Calculated properties

r²SCAN run on B5N2PAs2 (Cm, No. 8) finished: a-axis lattice constant = 10.01 Å, cell parameter along the b axis = 3.066 Å, lattice parameter c = 7.480 Å, density = 4.371 g/cm³, avg. NN distance rNN = 1.760 Å, ∠(a, c) of the conventional cell = 119.5 deg
r²SCAN run on CdZnSe2 (P-4m2), +2% biaxial strain in the (001) plane finished: a-axis lattice constant = 4.231 Å, lattice parameter c = 5.809 Å, density = 5.361 g/cm³, avg. NN distance rNN = 2.529 Å, shortest Se nearest-neighbour distance = 2.488 Å, longest Se–X distance (X = first-shell neighbor) = 2.649 Å
r²SCAN run on AgBC4N4 (P-43m, No. 215) finished: a-axis lattice constant = 5.743 Å, density = 1.952 g/cm³, avg. NN distance rNN = 1.303 Å, shortest N nearest-neighbour distance = 1.150 Å, longest N–X distance (X = first-shell neighbor) = 1.150 Å [experimental value: a = 5.732 Å (single crystal, single-crystal X-ray diffraction), density 1.964 g/cm³ (cubic, X-ray density)]
r²SCAN run on BaSiF6 (Fm-3m) finished: a-axis lattice constant = 8.566 Å, density = 2.953 g/cm³, avg. NN distance rNN = 1.806 Å, mean nearest-neighbour distance of F = 1.694 Å [experimental value: BaSiF6 (R-3m): density 4.279 g/cm³ (listed as specific gravity)]
r²SCAN run on Hf3CO2 (Immm, No. 71), -1% equibiaxial strain in (001) finished: a-axis lattice constant = 3.147 Å, cell parameter along the b axis = 4.457 Å, lattice parameter c = 10.26 Å, density = 13.37 g/cm³, avg. NN distance rNN = 2.215 Å, shortest O nearest-neighbour distance = 2.253 Å
r²SCAN run on antiperovskite Co3InN finished: a-axis lattice constant = 3.821 Å, density = 9.096 g/cm³, avg. NN distance rNN = 2.069 Å, mean separation ⟨d⟩ between nitrogen and its 6 closest neighbors = 1.911 Å [experimental value: a = 3.854 Å (powder diffraction)]
r²SCAN run on ordered Cd0.4Hg0.4Zn0.2Se (Cm, No. 8), -0.75% equibiaxial strain in (001) finished: a-axis lattice constant = 14.08 Å, cell parameter along the b axis = 4.240 Å, lattice parameter c = 10.52 Å, density = 6.537 g/cm³, avg. NN distance rNN = 2.575 Å, shortest Cd nearest-neighbour distance = 2.641 Å
r2SCAN+D3(BJ) run on Rh3P3I5Cl (P31m) finished: a-axis lattice constant = 6.389 Å, lattice parameter c = 8.432 Å, density = 5.970 g/cm³, avg. NN distance rNN = 2.450 Å
r²SCAN run on SnCSi (Imm2, No. 44), +2.4% equibiaxial strain in (001) finished: a-axis lattice constant = 3.609 Å, cell parameter along the b axis = 3.781 Å, lattice parameter c = 15.48 Å, density = 4.995 g/cm³, avg. NN distance rNN = 2.174 Å, shortest C nearest-neighbour distance = 2.049 Å
r²SCAN run on Cu2CdGeSe3Te (Cm), -1% uniaxial strain along [010] finished: a-axis lattice constant = 8.327 Å, cell parameter along the b axis = 8.214 Å, lattice parameter c = 7.007 Å, density = 5.772 g/cm³, avg. NN distance rNN = 2.461 Å, shortest Se nearest-neighbour distance = 2.407 Å
HSE06+D3 run on H2P2ZrO6 (P-3m1) finished: a-axis lattice constant = 5.443 Å, density = 2.946 g/cm³, avg. NN distance rNN = 1.520 Å [experimental value: a = 5.418, c = 5.579 Å (diffraction)]
HSE run on Pb4CdSe2Te3 (R3m, No. 160) finished: a-axis lattice constant = 4.447 Å, lattice parameter c = 54.33 Å, density = 7.933 g/cm³, avg. NN distance rNN = 3.097 Å
r²SCAN run on In2Ga4PAs5 (P3m1, No. 156) finished: a-axis lattice constant = 4.073 Å, lattice parameter c = 20.20 Å, density = 5.230 g/cm³, avg. NN distance rNN = 2.464 Å
r²SCAN run on Pb4CGe3 (P-4m2, No. 115), +1.5% equibiaxial strain in (001) finished: a-axis lattice constant = 4.356 Å, lattice parameter c = 12.11 Å, density = 7.652 g/cm³, avg. NN distance rNN = 2.620 Å, shortest C nearest-neighbour distance = 2.466 Å, longest C–X distance (X = first-shell neighbor) = 2.466 Å
r²SCAN run on Ruddlesden-Popper Ba2ZrO4 (I4/mmm, No. 139), at 12 GPa finished: a-axis lattice constant = 4.083 Å, lattice parameter c = 13.08 Å, density = 6.545 g/cm³, avg. NN distance rNN = 2.190 Å, shortest Zr nearest-neighbour distance = 2.042 Å, longest Zr–X distance (X = first-shell neighbor) = 2.093 Å [experimental value: Ba2ZrO4 (I4/mmm) at ambient pressure: a = 4.205, c = 13.587 Å (diffraction)]
r²SCAN run on In2Te (Cmcm, No. 63) finished: a-axis lattice constant = 4.398 Å, cell parameter along the b axis = 13.14 Å, lattice parameter c = 6.374 Å, density = 6.441 g/cm³, avg. NN distance rNN = 3.076 Å [experimental value: In2Te (phase not stated): density 6.47 g/cm³]
r²SCAN run on ScRhGaAl4 (P4/mmm, No. 123) finished: a-axis lattice constant = 4.185 Å, lattice parameter c = 6.696 Å, density = 4.609 g/cm³, avg. NN distance rNN = 2.606 Å
r²SCAN run on T′-La2CuO4 (I4/mmm) finished: a-axis lattice constant = 3.991 Å, lattice parameter c = 12.62 Å, density = 6.695 g/cm³, avg. NN distance rNN = 2.211 Å, shortest Cu nearest-neighbour distance = 1.996 Å, longest Cu–X distance (X = first-shell neighbor) = 1.996 Å [experimental value: a = 3.81, c = 13.18 Å (tetragonal); La2CuO4 (Cmce): density 7.03 g/cm³ (single crystal, annealed in N2)]
r2SCAN+D3(BJ) run on Y4Se3SCl4 (Fmm2, No. 42) finished: a-axis lattice constant = 8.057 Å, cell parameter along the b axis = 11.09 Å, lattice parameter c = 15.07 Å, density = 3.779 g/cm³, avg. NN distance rNN = 2.705 Å, shortest Y nearest-neighbour distance = 2.655 Å
HSE run on NaLiCdO2 (C2/m), +1.5% biaxial strain in the (001) plane finished: a-axis lattice constant = 11.75 Å, cell parameter along the b axis = 3.445 Å, lattice parameter c = 6.657 Å, density = 4.357 g/cm³, avg. NN distance rNN = 2.059 Å, shortest Cd nearest-neighbour distance = 2.123 Å
r²SCAN run on wurtzite AlSb (P63mc, No. 186), +1.5% equibiaxial strain in (0001) finished: a-axis lattice constant = 4.425 Å, lattice parameter c = 7.138 Å, density = 4.081 g/cm³, avg. NN distance rNN = 2.690 Å, shortest Sb nearest-neighbour distance = 2.690 Å, longest Sb–X distance (X = first-shell neighbor) = 2.702 Å [experimental value: unstrained AlSb (F-43m): density 4.26 g/cm³ (300 K)]
HSE run on MgIn2HfO6 (R3), -1.5% uniaxial strain along [11-20] finished: a-axis lattice constant = 5.390 Å, lattice parameter c = 14.48 Å, density = 7.308 g/cm³, avg. NN distance rNN = 2.059 Å, shortest Mg nearest-neighbour distance = 2.050 Å, longest Mg–X distance (X = first-shell neighbor) = 2.228 Å
rev-vdW-DF2 run on MoSeTe (R3m, No. 160), -3% equibiaxial strain in (0001) finished: a-axis lattice constant = 3.323 Å, lattice parameter c = 20.66 Å, density = 7.629 g/cm³, avg. NN distance rNN = 2.588 Å, shortest Mo nearest-neighbour distance = 2.526 Å, longest Mo–X distance (X = first-shell neighbor) = 2.713 Å
r²SCAN run on ordered Mg0.5Zn0.5S0.5Se0.5 (R3m, No. 160) finished: a-axis lattice constant = 4.002 Å, lattice parameter c = 39.37 Å, density = 3.662 g/cm³, avg. NN distance rNN = 2.417 Å, shortest Zn nearest-neighbour distance = 2.336 Å, longest Zn–X distance (X = first-shell neighbor) = 2.458 Å